DFT results

Q: What does r2SCAN+D4 give for Br2SZr2 (P6_3/mmc)?
A: The theoretical band gap is 0.00 eV.

Task: estimate the hybrid DFT (HSE06) result for BaNi2O2 (I4_1/amd).
Answer: theoretical band gap 1.94 eV

Task: estimate the hybrid DFT (HSE06) result for Bi2NiO6 (P42/mnm).
Answer: theoretical band gap 0.78 eV

Q: What does r2SCAN+rVV10 give for PSi (P-3) (no spin)?
A: The theoretical band gap is 1.28 eV.
In the lab, PSi (Cmc21) shows a band gap of 1.71 eV.

Q: What does optB86b-vdW give for Ca2Ti (P2/c)?
A: The theoretical band gap is 0.00 eV.

Q: What does DFT (r2SCAN) give for Sc3MoN5 (R-3m)?
A: The theoretical band gap is 0.61 eV.

Task: estimate the r2SCAN+U+rVV10 result for MoO7V2 (P2_1).
Answer: theoretical band gap 0.34 eV

Task: estimate the hybrid DFT (HSE06) result for ClN3S4 (Cmcm).
Answer: theoretical band gap 2.38 eV

Task: estimate the r2SCAN+rVV10 result for AgAu4GaZn4 (P4/m).
Answer: theoretical band gap 0.00 eV

Task: estimate the hybrid DFT (HSE06) result for Bi6IrO12 (R-3).
Answer: theoretical band gap 1.48 eV

Task: estimate the DD-RSH-CAM with spin-orbit coupling result for chalcopyrite LiGaTe2 (I-42d).
Answer: theoretical band gap 2.70 eV
Measurements on it find a band gap of 2.41 eV (chalcopyrite, single crystal, 298 K).

Q: What does hybrid DFT (HSE06) give for Na2O4RaSi (I-42m)?
A: The theoretical band gap is 5.23 eV.